Calculated properties

dihafnium silicide in I4/mcm, Ta substituting for Hf, substituted fraction x = 1/16
functional: OFR2
remark: doubtful: it includes the strain energy of another functional's geometry
ΔE_sub: 0.3 eV

MoW2SiC4 in P3m1, N substituting for C (next to 3 Mo and 1 W), substituted fraction x = 1/16
functional: HSE06 hybrid DFT
density of states within about 0.4 eV of the Fermi energy: 0.352 states/eV per atom

fluorite-type Sn2Pt in Fm-3m
functional: PET-MAD-S 1.6 (machine-learned potential)
Hill-averaged shear modulus GH: 22.65 GPa
Young's modulus (Voigt–Reuss–Hill average): 61.93 GPa
stiffness matrix element C11: 122.4 GPa
stiffness matrix element C12: 55.49 GPa
stiffness matrix element C44: 17.36 GPa
polycrystalline Poisson's ratio ν (Hill average): 0.367

cobalt hafnium zirconium silicide Co6Hf2ZrSi6 in C2/m, neutral Zr-on-Hf antisite defect, 30-atom simulation cell, with respect to the elemental phases
functional: DFT (PBEsol)
formation energy E_f: -0.3 eV

Ti-Mo-Al compound TiMoAl2 in Imm2, (010) surface plane, thickness t = 10.5 Å
functional: r²SCAN+D3(BJ)-ATM
density of states within about 0.2 eV of the Fermi energy: 0.647 states/eV per atom

La-Ga-Al compound LaGa3Al in I4mm, (100) surface plane, thickness t = 4.5 Å
functional: DFT (PBEsol)
surface energy per unit area: 0.9 J/m2

ScNbO4 in Cmmm
functional: DFT (PBEsol)
remark: doubtful
computed electronic band gap: 2.1 eV
measured: ScNbO4 (monoclinic wolframite-type, P2/c): band gap = 4.8 eV (powder, UV-vis diffuse reflectance)

Pt3NiCuAl7 in Amm2, neutral Pt vacancy (next to 7 Al and 1 Ni), 24-atom cell, from the pure elements
functional: DFT (PBEsol)
formation energy E_f: 3.5 eV